molybdenum triselenide (MoSe3) in Imma, no. 74 was studied in r2SCAN meta-GGA, where its mean atomic volume equals 22.9 Å^3/atom.
Within HSE06 hybrid DFT, Ca2Ni3CuSiGe in P3m1, no. 156 is found to have a mean atomic volume of 17.5 Å^3/atom.
InAlB2P4 in P3m1, no. 156 was studied in r2SCAN meta-GGA, where its mean atomic volume equals 17.0 Å^3/atom.
Within SCAN+rVV10, PN2F5 in P1, no. 1 is found to have a mean atomic volume of 14.5 Å^3/atom.
CuOI in Pna21, no. 33 was studied in DFT-LDA, where its mean atomic volume equals 23.2 Å^3/atom.
TaCu5 in C2/m, no. 12 was studied in PET-OMat-S (machine-learned potential), where its mean atomic volume equals 13.0 Å^3/atom.
Within r2SCAN meta-GGA, NiGeF4 in C2/c, no. 15 (external pressure of 3 GPa) is found to have a mean atomic volume of 12.2 Å^3/atom.
Within r2SCAN meta-GGA, CaAg6Ga2 in P4/mmm, no. 123 is found to have a mean atomic volume of 18.9 Å^3/atom.
AsAl3N3Sb in Cm, no. 8 was studied in HSE06 hybrid DFT, where its mean atomic volume equals 19.2 Å^3/atom.
metallic rhodium (Rh) (-1.2% uniaxial deformation along [111]) was studied in DFT (PBEsol), where its mean atomic volume equals 13.4 Å^3/atom. When unstrained Rh (Fm-3m) is measured, the volume is 13.75 Å³/atom (diffraction).
β-indium monoselenide in P63/mmc, no. 194 ((0001) biaxial strain, ε = -1%) was studied in r²SCAN+D4, where its mean atomic volume equals 29.6 Å^3/atom.
Within DFT (PBEsol), PtCo3 in Pm-3m is found to have a mean atomic volume of 11.7 Å^3/atom.
Within HSE06 hybrid DFT, HgZn4SSe4 in R3m, no. 160 is found to have a mean atomic volume of 23.6 Å^3/atom.
Within GFN1-xTB (tight binding), In5Ga2AlN8 in P3m1, no. 156 is found to have a mean atomic volume of 15.5 Å^3/atom.
Y2Co2In in P4/mbm, no. 127 was studied in DFT (PBEsol), where its mean atomic volume equals 19.1 Å^3/atom.
L12 CrPd3 ((001) biaxial strain, ε = +0.8%) was studied in DFT (PBEsol), where its mean atomic volume equals 14.3 Å^3/atom.
Y4Sb3S in Pmm2, no. 25 ((100) biaxial strain, ε = +0.5%) was studied in DFT (PBEsol), where its mean atomic volume equals 27.7 Å^3/atom.
Within DFT (PBEsol), Li2PtBr6 in Fm-3m, no. 225 is found to have a mean atomic volume of 27.6 Å^3/atom.
Pb3CdSe4 in I4/mmm (at 8 GPa) was studied in GFN1-xTB (tight binding), where its mean atomic volume equals 23.6 Å^3/atom.
Within r2SCAN meta-GGA, thortveitite-type indium disilicate ((010) biaxial strain, ε = -1.5%) is found to have a mean atomic volume of 11.9 Å^3/atom. Measurements on unstrained In2Si2O7 (C2/m) find a volume of 11.89 Å³/atom (300 K, diffraction).
AlGaTe3 in Pmm2, no. 25 was studied in PET-OMAD-S (machine-learned potential), where its mean atomic volume equals 30.7 Å^3/atom.
Within SevenNet-0+D3(BJ) (machine-learned potential), CHN5O3 in Cc, no. 9 is found to have a mean atomic volume of 11.6 Å^3/atom. In the lab, it shows a volume of 11.22 Å³/atom (173 K, diffraction).
Within r2SCAN meta-GGA, neptunium (Np) in P4/nmm, no. 129 ((001) biaxial strain, ε = +3%) is found to have a mean atomic volume of 18.7 Å^3/atom. Measurements on unstrained Np (Pnma) find a volume of 19.22 Å³/atom (diffraction).
SrLi2O2 in I41/amd, no. 141 was studied in DFT (PBEsol), where its mean atomic volume equals 13.4 Å^3/atom.